DFT results

LuAP (R3c, rhombohedral)
functional: DFT-r2SCAN
remark: doubtful: it includes the strain energy of another functional's geometry
formation energy from the elements: -3.53 eV atom⁻¹

FeCu4Al5 (P4/mmm, tetragonal)
functional: DFT (LDA)
remark: doubtful: it includes the strain energy of another functional's geometry
formation energy from the elements: -0.26 eV atom⁻¹

KLiSnN2 (P-4m2)
functional: WC
formation energy from the elements: -0.09 eV atom⁻¹

In2Al2SiO8 (C2/m)
functional: SevenNet-0 (machine-learned potential)
formation energy from the elements: -2.25 eV atom⁻¹

Ta2W4C3N3 (Cm, monoclinic)
functional: PET-OMat-S (machine-learned potential)
formation energy from the elements: -0.50 eV atom⁻¹

InGa2Sb3Te9, 2D sheet
functional: RPBE
remark: doubtful: it includes the strain energy of another functional's geometry
formation energy from the elements: -0.15 eV atom⁻¹

WZrMo2Se8 (Pmm2, orthorhombic)
functional: optB88-vdW
remark: doubtful: it includes the strain energy of another functional's geometry
formation energy from the elements: -0.73 eV atom⁻¹

AuInTe2 (R3m)
functional: PBE+D3
remark: doubtful: it includes the strain energy of another functional's geometry
formation energy from the elements: -0.17 eV atom⁻¹

hafnium silicate (Ima2, orthorhombic)
functional: DFT-PBE
formation energy from the elements: -3.02 eV atom⁻¹
expt.: HfSiO4 (I41/amd): formation enthalpy -2050 kJ/mol (powder, 298 K, drop solution calorimetry)

NaLaCd4P4 (P2/m, monoclinic)
functional: DFT (LDA)
remark: doubtful: it includes the strain energy of another functional's geometry
formation energy from the elements: -0.47 eV atom⁻¹

Li2GaPTe (P4/mmm)
functional: PBEsol+D3(BJ)
remark: doubtful: it includes the strain energy of another functional's geometry
formation energy from the elements: -0.46 eV atom⁻¹

CsRb2Sn3Br9 (P-3m1)
functional: SevenNet-0 (machine-learned potential)
formation energy from the elements: -1.32 eV atom⁻¹

ScGaAlN3 (P3m1, trigonal)
functional: DFT-r2SCAN
formation energy from the elements: -1.29 eV atom⁻¹

BiSbSTe2 (R3m), sheet, 1 layer
functional: MS2
remark: doubtful: it includes the strain energy of another functional's geometry
formation energy from the elements: -0.16 eV atom⁻¹

ZrTiN2I2 (Pmm2, orthorhombic)
functional: DFT-PBE
remark: doubtful: it includes the strain energy of another functional's geometry
formation energy from the elements: -1.33 eV atom⁻¹

WMoTe4 (Pmma, orthorhombic)
functional: DFT (LDA)
remark: doubtful: it includes the strain energy of another functional's geometry
formation energy from the elements: -0.14 eV atom⁻¹

MgZn3S2Se2 (P3m1, trigonal)
functional: DFT-PBE
formation energy from the elements: -0.87 eV atom⁻¹

BaSrHf2Pt4Bi4 (R3m)
functional: DFT-PBE
remark: doubtful: it includes the strain energy of another functional's geometry
formation energy from the elements: -0.70 eV atom⁻¹

Cu2O (Pn-3m)
functional: DFT-PBEsol
remark: doubtful
formation energy from the elements: -0.35 eV atom⁻¹
expt.: formation enthalpy -170.7 kJ/mol, or -0.5897 eV/atom (298 K)

In2SeS (R3m, rhombohedral), 2D sheet, 1 ML
functional: PET-MAD-S 1.6+D3(BJ) (machine-learned potential)
formation energy from the elements: -0.65 eV atom⁻¹

In3AlSb2P2 (Pmm2, orthorhombic)
functional: DFT-PBE
formation energy from the elements: -0.17 eV atom⁻¹

beta-tin nitride
functional: PBE+D3(BJ)
remark: doubtful: it includes the strain energy of another functional's geometry
formation energy from the elements: 0.21 eV atom⁻¹

TaNbC2 (P-6m2, hexagonal)
functional: MACE-MPA-0 (machine-learned potential)
formation energy from the elements: -0.48 eV atom⁻¹

Ag5SbS4 (Cmc21, orthorhombic)
functional: SCAN
remark: doubtful: it includes the strain energy of another functional's geometry
formation energy from the elements: -0.16 eV atom⁻¹

Y3Lu2AlO9 (P31m, trigonal)
functional: DFT-PBEsol
formation energy from the elements: -3.50 eV atom⁻¹

germanium carbide (P-6m2, hexagonal)
functional: rev-vdW-DF2
formation energy from the elements: 0.83 eV atom⁻¹

Li2TaVO6 (R3)
functional: DFT (LDA)
formation energy from the elements: -2.84 eV atom⁻¹

BeZnSe2 (P3m1, trigonal)
functional: PET-OMat-S (machine-learned potential)
formation energy from the elements: -0.71 eV atom⁻¹

Zn2SnGeO6 (R3, rhombohedral)
functional: DFT (LDA)
formation energy from the elements: -1.90 eV atom⁻¹

CdHg2Te3 (Imm2, orthorhombic)
functional: DFT-PBE
remark: doubtful: it includes the strain energy of another functional's geometry
formation energy from the elements: -0.23 eV atom⁻¹

Pd3Pt5Ge4Si4 (Cm, monoclinic)
functional: DFT-r2SCAN
remark: doubtful: it includes the strain energy of another functional's geometry
formation energy from the elements: -0.55 eV atom⁻¹

Sr2ZrMnO6 (P4/mmm)
functional: PW91
remark: not the ground state; doubtful: it includes the strain energy of another functional's geometry
formation energy from the elements: -2.91 eV atom⁻¹